First-principles data

[GGA-PBEsol] rhombohedral Li8WO6 (R-3): a = 5.370 angstrom, c-axis length = 15.30 angstrom, crystal density = 4.372 g cm⁻³, average nearest-neighbor distance = 1.913 angstrom
[SevenNet-l3i5 (machine-learned potential)] WSeTe, nanosheet: average two-dimensional elastic modulus E2D = 58.48 N/m
[PBE+D4] tetragonal cadmium fluoride (P42/mnm): volume per atom = 16.0 Å³/atom [observed: CdF2 (Fm-3m): volume 13.03 Å³/atom (diffraction)]
[r2SCAN+rVV10] orthorhombic TaMo3S8 (Imm2), biaxial ε∥ = -2.25%, (010) plane: density of states within about 0.4 eV of the Fermi energy = 0.261 states/eV per atom